Y3SbTe2Cl2 [No. 65] by HSE06 => calculated Eg^dir 1.36 eV
RbCoCl3 [Pm-3m], transition: Néel by r2SCAN+U+rVV10 fit to orders, Monte Carlo => T_N from exchange constants fitted to spin-configuration energies 210 K [experiment: RbCoCl3 (phase not stated): Néel temperature = 28 K (upper transition, to partly ordered 3D phase)]
P2S2I4 [No. 12] by r2SCAN+D4 => ρ 3.33 g/cm³, energy above the lowest-energy combination of other phases 34 meV/atom
Rb2GeF6 [P-3m1] by r2SCAN+rVV10 => volume 15 Å³/atom [experiment: volume = 15.61 Å³/atom (diffraction)]